Computed values

Crystal & Symmetry & Case & Functional & Atomic volume [Å3/atom] & expt. \\
\hline
CsKBiF$_6$ & P3m1 & - & AM05 & 19.6 & - \\
chalcopyrite zinc silicon nitride & - & +3% biaxial strain in the (110) plane & r²SCAN & 10.7 & - \\
ordered Sn$_{3.5}$Si$_{1.5}$C$_2$ & R3m & - & PET-MAD-S 1.6 (machine-learned potential) & 19.8 & - \\
NiPtPd$_8$Bi$_2$ & C2/m & - & HSE06 & 16.0 & - \\
yttrium indium oxide & R3c & - & HSEsol & 13.2 & YInO3 (P63cm): volume 13.86 Å³/atom (diffraction) \\
ordered Sn$_{0.2}$Si$_{0.8}$C & I$\bar{4}$m2 & - & mBEEF & 11.3 & - \\
Nb$_3$Ti$_3$Ge$_2$Si & P$\bar{6}$2m & - & GGA-PBEsol & 15.9 & - \\
V$_3$Mo$_3$Ge$_2$Si & P$\bar{6}$2m & - & HSE06 & 14.2 & - \\
Tl$_4$GeBi$_2$S & I$\bar{4}$2m & - & HISS & 34.5 & - \\
Pt3Zn5 & Cmmm & - & r²SCAN+SOC & 14.1 & - \\
sodium hexafluorohafnate & P$\bar{6}$2m & - & PET-MAD-S 1.6 (machine-learned potential) & 11.0 & - \\
Ba$_2$MgCl$_6$ & P$\bar{6}$2m & - & r²SCAN & 25.6 & - \\
Zr2HfTi3O2 & Imm2 & - & r²SCAN & 15.5 & - \\
Al$_3$P$_2$As & I$\bar{4}$m2 & -0.5% biaxial strain in the (110) plane & GGA-PBEsol & 21.1 & - \\
BaPdO3 & Pm-3m & - & WC & 13.2 & - \\
LaLiO$_2$ & R$\bar{3}$m & - & HSE06 & 17.7 & - \\
tin dioxide & C2/m & - & TPSSh & 14.3 & SnO2 (P42/mnm): volume 11.91 Å³/atom (diffraction) \\
ordered In$_{0.5}$Ga$_{0.5}$Se & P3m1 & - & rVV10 & 28.1 & - \\
ordered AlAs$_{0.5}$Sb$_{0.5}$ & P$\bar{4}$m2 & +1.2% biaxial strain in the (001) plane & HSE06 & 26.3 & - \\
Ti5Rh3 & Im-3m & - & GGA-PBEsol & 14.6 & - \\
CdP2 & Pna21 & -1.5% uniaxial strain along [010] & PBEsol+D3 & 22.1 & unstrained CdP2 (Pna21): volume 23.07 Å³/atom (diffraction) \\
NaLaAuSb & F-43m & - & GGA-PBEsol & 25.7 & - \\
ordered Ge$_{0.5}$Si$_2$Sn$_{0.5}$C$_2$ & P3m1 & - & r²SCAN-L & 13.2 & - \\
TiIrRhIn & I$\bar{4}$m2 & -0.5% biaxial strain in the (001) plane & LDA & 15.0 & - \\
Fr$_2$KLaI$_6$ & Fm$\bar{3}$m & - & r²SCAN & 54.5 & - \\
Sn3O4 & P21/c & - & LDA & 15.6 & - \\
LaAuCdSb2 & P3m1 & - & r²SCAN0 & 29.5 & - \\
LaCuS$_2$ & P3m1 & at 3 GPa & r²SCAN+D3(BJ) & 21.5 & LaCuS2 (P21/c) at ambient pressure: volume 20.70 Å³/atom (diffraction) \\
Ca$_2$LaSc & P4mm & - & PET-OMat-S (machine-learned potential) & 36.2 & - \\
ClF3 & Cmc21 & - & PBEsol+D3 & 13.9 & ClF3 (P21/c): volume 16.09 Å³/atom (diffraction) \\
MgSi & Pnma & - & PET-OMat-S (machine-learned potential) & 19.0 & - \\
ordered Mg$_{0.2}$Cd$_{0.2}$Zn$_{0.6}$S & R3m & -2% biaxial strain in the (0001) plane & r²SCAN & 20.7 & - \\